First-principles data

trigonal C1 Si1 [P3m1, No. 156] was studied in GGA-PBEsol (remark: without LO-TO splitting), where its ω$_{max}$(Γ) equals 915 cm-1. When C1 Si1 (3-layer polytype, F-43m) is measured, the highest zone-centre phonon is 795 cm⁻¹ (Raman).
hexagonal Mo1 N2 Ti1 [P-6m2, No. 187] was studied in r²SCAN (remark: without LO-TO splitting), where its ω$_{max}$(Γ) equals 597 cm-1.
Within PET-OMat-S (machine-learned potential), trigonal C1 Ta1 Ti1 [P3m1, No. 156] (remark: without LO-TO splitting) is found to have an ω$_{max}$(Γ) of 614 cm-1.
Ba2ZnN2 [I4/mmm] was studied in GGA-PBEsol (remark: without LO-TO splitting), where its ω$_{max}$(Γ) equals 644 cm-1.